Computed values

When thortveitite-type In2Si2O7 (under uniaxial strain of -0.8% in the [010] direction) is calculated with DFT (PBEsol) (remark: without LO-TO splitting), the top zone-centre optical mode is 1120 cm-1. Measurements on unstrained In2Si2O7 (C2/m) find a highest zone-centre phonon of 1175 cm⁻¹ (infrared spectroscopy). When In6P4SbAs (Cm) is calculated with DFT (PBEsol) (remark: without LO-TO splitting), the top zone-centre optical mode is 318 cm-1. We ran DFT (r2SCAN) on YGaAl2N4 (Pmm2) (under uniaxial strain of +1.2% in the [010] direction) (remark: without LO-TO splitting) and found that its top zone-centre optical mode is 723 cm-1. When Mg3ZnO (Pm-3m) is calculated with DFT (PBEsol) (remark: without LO-TO splitting), the top zone-centre optical mode is 395 cm-1. We ran hybrid DFT (HSE06) on Al2In2N2PAs (Pmm2) (remark: without LO-TO splitting) and found that its top zone-centre optical mode is 571 cm-1. When NbPdPt (Imm2) (in the NbCoPd lattice) is calculated with DFT (PBEsol) (remark: doubtful: differences from other cells or methods may come from unequal k-meshes, smearings or other settings; without LO-TO splitting), the top zone-centre optical mode is 230 cm-1. We ran PET-MAD-S 1.6 (machine-learned potential) on Pd3PtSn4 (Pm) (remark: without LO-TO splitting) and found that its top zone-centre optical mode is 182 cm-1. We ran PET-MAD-S 1.6 (machine-learned potential) on Cs2LiWF6 (Fm-3m) (remark: without LO-TO splitting) and found that its top zone-centre optical mode is 504 cm-1. We ran DFT (r2SCAN) on Na2ZnSiSe2S2 (C2) (remark: without LO-TO splitting) and found that its top zone-centre optical mode is 518 cm-1. When V2Pd8NiRu (C2/m) (ε = +2.4% along [010], all other strain components zero) is calculated with PET-OMat-S (machine-learned potential) (remark: without LO-TO splitting), the top zone-centre optical mode is 222 cm-1. When Sn2PtS3Se3 (P3m1) is calculated with rVV10 (remark: without LO-TO splitting), the top zone-centre optical mode is 301 cm-1. When Hg2Be4S3Se3 (P3m1) is calculated with DFT (PBEsol) (remark: without LO-TO splitting), the top zone-centre optical mode is 637 cm-1. We ran hybrid DFT (HSE06) on Li5NBr2 (Immm) (under +2.25% shear between [010] and [100]) (remark: without LO-TO splitting) and found that its top zone-centre optical mode is 657 cm-1. We ran hybrid DFT (HSE06) on SrCo2Pb2 (I4/mmm) (in the SrCo2Sn2 lattice) (remark: without LO-TO splitting) and found that its top zone-centre optical mode is 247 cm-1. We ran EAM (force field) on TiPtAl (P6_3/mmc) (ε = +2.4% along [11-20], all other strain components zero) (remark: without LO-TO splitting) and found that its top zone-centre optical mode is 305 cm-1. When TaPt8 (I4/mmm) is calculated with EAM (force field) (remark: without LO-TO splitting), the top zone-centre optical mode is 145 cm-1.